- (H3O)Fe2O(AsF6)4F in Pm: r²SCAN+U+rVV10 average volume per atom 12.6 Å3/atom
- rhombohedral NaSbF$_6$ (sodium hexafluoroantimonate) in R$\bar{3}$, (2$\bar{1}$$\bar{1}$6) surface: DFT-r2SCAN E$_{surf}$ 0.22 J/m²
- trigonal ZrGaSc$_2$MgN$_5$ in P3m1: DFT-r2SCAN net magnetic moment μ 0.00 μ_B/atom
- tetragonal ordered Cs$_2$SbI$_{1.5}$Cl$_{4.5}$ in P4mm: HSEsol computed band-gap energy 0.72 eV
- tetragonal Bi$_2$MnSr in I4/mmm: DFT-r2SCAN average volume per atom 30.6 Å3/atom [experiment: volume 30.32 Å³/atom (diffraction)]
- monoclinic SrGePN$_3$ in P2$_1$: DFT-r2SCAN formation energy per atom -0.81 eV atom⁻¹
- orthorhombic Au$_5$Ti$_3$Sr in Cmcm: DFT-r2SCAN volumetric mass density 11.50 g/cm^3, energy above the convex hull of competing phases 201 meV atom⁻¹, cohesive energy (E$_{coh}$) 4.04 eV atom⁻¹, total DOS at the Fermi energy 0.68 per eV per atom
- trigonal GaLuO in P$\bar{3}$: DFT-r2SCAN volumetric mass density 9.16 g/cm^3, energy above the convex hull of competing phases 72 meV atom⁻¹, cohesive energy (E$_{coh}$) 5.63 eV atom⁻¹, total DOS at the Fermi energy 0.11 per eV per atom
- rhombohedral Sc$_3$FeCu$_2$O$_7$ in R3m: DFT-HSE06 computed minimum direct band gap 2.19 eV, volumetric mass density 4.48 g/cm^3, energy above the convex hull of competing phases 12 meV atom⁻¹
- hexagonal TiCr$_2$ZnN$_2$ in P6$_3$/mmc, double counting: following, bands: pbesol, kelvin: 600: PBEsol+DMFT at 600 K, paramagnetic charge gap of the paramagnetic DMFT solution 0.0 eV
- Fe3OsO7 in P-1: r²SCAN+U formation energy per atom -1.52 eV atom⁻¹
- monoclinic RuAg$_3$NaO$_5$ in C2/m: DFT-r2SCAN net magnetic moment μ 0.00 μ_B/atom
- orthorhombic Cu$_2$O$_3$ (copper(III) oxide) in Fdd2: r²SCAN+rVV10 net magnetic moment μ 0.00 μ_B/atom
- Sm4AsS3 in C2/m: DFT-r2SCAN formation energy per atom -2.21 eV atom⁻¹
- MnP-type iridium monosilicide(011) surface in Pnma: DFT-r2SCAN E$_{vac}$ − E$_F$ 4.82 eV [experiment: IrSi (Pnma): work function 5.08 eV (photoemission in UHV)]
- orthorhombic Al$_3$FeZnCu$_2$Te$_8$ in Cmm2: DFT-HSE06 computed minimum direct band gap 1.16 eV, computed E$_g$ (with SOC) 0.95 eV
- tetragonal Yb$_2$La$_2$Te$_5$ in I4/mmm: r²SCAN+rVV10 formation energy per atom -1.60 eV atom⁻¹
- NaMoO2 in R-3m: DFT-r2SCAN net magnetic moment μ 0.00 μ_B/atom
- monoclinic AlSrSbO$_4$ in P2$_1$/c: DFT-r2SCAN net magnetic moment μ 0.00 μ_B/atom
- triclinic BeB$_9$O$_{16}$H$_3$ in P1: DFT-r2SCAN formation energy per atom -2.33 eV atom⁻¹
- CrFeAl2 in Fm-3m: DFT-r2SCAN shear modulus μ 96 GPa, Young modulus 230 GPa
- orthorhombic ordered K$_{0.75}$Li$_{0.25}$Ge in Pnma: DFT-HSE06 computed minimum direct band gap 1.70 eV, computed E$_g$ (with SOC) 1.70 eV
- monoclinic MoDy$_2$O$_5$ in C2/m: DFT-r2SCAN formation energy per atom -3.28 eV atom⁻¹
- Cr4B in P63mc: DFT-r2SCAN largest local moment 2.40 μB, magnetization 0.00 T
- tetragonal In$_2$Ni$_9$Y in P4/mbm: DFT-r2SCAN volumetric mass density 8.75 g/cm^3, energy above the convex hull of competing phases 4 meV atom⁻¹, cohesive energy (E$_{coh}$) 4.45 eV atom⁻¹, total DOS at the Fermi energy 0.76 per eV per atom
- Cu2Be2O5 in C2: DFT-r2SCAN formation energy per atom -1.59 eV atom⁻¹
- tetragonal Ru$_2$Li$_2$Ge$_2$B in I4/mmm: DFT-r2SCAN volumetric mass density 5.65 g/cm^3, energy above the convex hull of competing phases 99 meV atom⁻¹, cohesive energy (E$_{coh}$) 4.49 eV atom⁻¹, total DOS at the Fermi energy 0.32 per eV per atom
- trigonal IrPt$_2$O$_6$ in P$\bar{3}$1m: r²SCAN+rVV10 volumetric mass density 10.96 g/cm^3, energy above the convex hull of competing phases 160 meV atom⁻¹, cohesive energy (E$_{coh}$) 4.72 eV atom⁻¹
- SbAs in C2/m: r²SCAN+D4 volumetric mass density 5.91 g/cm^3, energy above the convex hull of competing phases 25 meV atom⁻¹, total DOS at the Fermi energy 0.04 per eV per atom [experiment: SbAs (hexagonal, R-3m): density 6 g/cm³ (298 K)]
- MgReO3 in R3c: DFT-r2SCAN volumetric mass density 8.03 g/cm^3, energy above the convex hull of competing phases 121 meV atom⁻¹, cohesive energy (E$_{coh}$) 5.61 eV atom⁻¹
- Co9Pd in Amm2: DFT-r2SCAN net magnetic moment μ 1.65 μ_B/atom
- Ni3Mo8N12 in P-31m: DFT-r2SCAN formation energy per atom -0.46 eV atom⁻¹